SrHgPb (P63mc) was studied in PBE, where its calculated density equals 8.67 g/cc, its formation energy with respect to competing phases equals -8 meV atom⁻¹, its cohesive energy (E$_{coh}$) equals 2.05 eV atom⁻¹ and its electronic density of states at the Fermi level N(E$_{F}$) equals 0.21 per eV per atom. Within r2SCAN linear response, Monte Carlo, K$_{2}$CoPdF$_{6}$ (P$\bar{1}$, #2) (transition: Curie) is found to have a Curie point from linear-response theory of 417 K. CeOs$_{4}$P$_{12}$ (Im$\bar{3}$, #204) was studied in r2SCAN+rVV10, where its calculated density equals 8.03 g/cc, its formation energy with respect to competing phases equals -30 meV atom⁻¹ and its cohesive energy (E$_{coh}$) equals 5.50 eV atom⁻¹. Within PBE linear response, mean field, CsCu$_{2}$F$_{7}$ (P4/mmm, #123) (transition: Néel) is found to have a linear-response MFA antiferromagnetic transition temperature T_N of 811 K. As measured, TaBO4 (behierite, I41/amd) has a density of 7.86 g/cm³. TaBO$_{4}$ (Pmn2$_{1}$, #31) was studied in r2SCAN, where its calculated density equals 5.53 g/cc, its formation energy with respect to competing phases equals 113 meV atom⁻¹ and its cohesive energy (E$_{coh}$) equals 7.07 eV atom⁻¹. Mg$_{3}$Ni$_{2}$Cu$_{3}$Sb$_{3}$ (P3m1, #156) was studied in r2SCAN, where its enthalpy of formation equals -0.16 eV atom⁻¹. Within r2SCAN+U, CoPd$_{2}$F$_{9}$ (C2, #5) is found to have a maximum local magnetic moment of 2.64 μ_B, a magnetisation μ$_{0M}$ of 0.16 T and an energy advantage of parallel spin alignment over the best alternative arrangement of 5 meV per magnetic atom. Rb2CrH5 (P4/mmm) was studied in r2SCAN, where its mean atomic volume equals 18.1 Å³ per atom. In the lab, PbO2 (P42/mnm) shows a volume of 13.87 Å³/atom (diffraction). PbO$_{2}$ (Pnma, #62) was studied in r2SCAN, where its mean atomic volume equals 13.3 Å³ per atom. Within r2SCAN+U, MnTaO$_{4}$ (P2/c, #13) is found to have a mean atomic volume of 10.9 Å³ per atom. Within PBE, BaAsBr (Pnma) is found to have a net magnetic moment μ of 0.00 Bohr magnetons per atom. LiTl2LuF6 (Fm-3m) was studied in HSE06, where its calculated band gap equals 5.61 eV. Within HSE06+D3, TlSn$_{2}$I$_{5}$ (I4/mcm, #140) is found to have a mean atomic volume of 34.6 Å³ per atom. Experimentally, NaMgBO3 (C2/c) has a volume of 10.02 Å³/atom (295 K, diffraction). Within PBE, NaMgBO$_{3}$ (C2/c, #15) is found to have a mean atomic volume of 10.3 Å³ per atom. Li$_{2}$CrO$_{3}$ (Immm, #71) (double counting: following, kelvin: 600) was studied in PBEsol+DMFT at 600 K, paramagnetic, where its paramagnetic DMFT band gap equals 0.0 eV, its DMFT mass renormalization equals 3.8, its electronic specific heat coefficient γ per formula unit from dynamical mean-field theory equals 70.1 mJ/(mol K²), its largest dynamically screened local magnetic moment along a single axis in the paramagnetic phase (DMFT) equals 1.9 μ_B and its max. local √⟨m_z²⟩ (DMFT) equals 2.33 μ_B. MgMnPN$_{3}$ (Cc, #9) was studied in r2SCAN+rVV10, where its maximum local magnetic moment equals 3.85 μ_B, its magnetisation μ$_{0M}$ equals 0.00 T and its energy advantage of parallel spin alignment over the best alternative arrangement equals -145.7 meV per magnetic atom.